Simulation summary

In the lab, Sn (Fd-3m) shows a bulk modulus of 43 GPa (diamond cubic (alpha)). With DFT-PBE, we obtain for alpha-elemental tin in Fd3̄m, No. 227 a bulk modulus B0 of 36 GPa.
Calculations on MgZnSe₂ in R3m, No. 160 with DFT-PBE yield a bulk modulus B0 of 50 GPa.